Computed values

ordered In0.5Ga0.5Se, cadmium substitutional on indium in a sheet, 1 in 9 by HSE06 (remark: doubtful) => ionization energy 6.2 eV
MgCu2-type ZrFe2 by PBEsol => cell length a 6.929 Å [experimental value: a = 7.087 Å (diffraction)]
Cs2PbSnBr4Cl2 (I4/mmm) by r2SCAN => mh* (harmonic average over directions) 0.129 m_0
cubic EuPb3Te4 (Pm-3m, cubic) by SevenNet-0 (machine-learned potential) => bulk modulus B 37 GPa
orthorhombic YSc2N3(001) slab (Immm, orthorhombic), 4.9 Å film by PBE => work function φ 3.5 eV
rhombohedral ordered LiTa0.5Nb0.5O3 (R3, rhombohedral), neutral niobium antisite on the tantalum site, 40-atom cell by PBE => average outward displacement of the defect's nearest neighbors 0.004 Å, largest displacement magnitude among host-lattice atoms 0.023 Å
trigonal ordered Ga0.5Al0.5N(11-20) slab (P3m1, trigonal), 4.7 Å film by PBE => CBM depth below vacuum 3.8 eV
rhombohedral ordered In0.5Ga0.5P0.5As0.5(11-20) slab (R3m, rhombohedral), 8.1 Å film by PET-MAD-S 1.6 (machine-learned potential) => surface energy per unit area 0.6 J/m2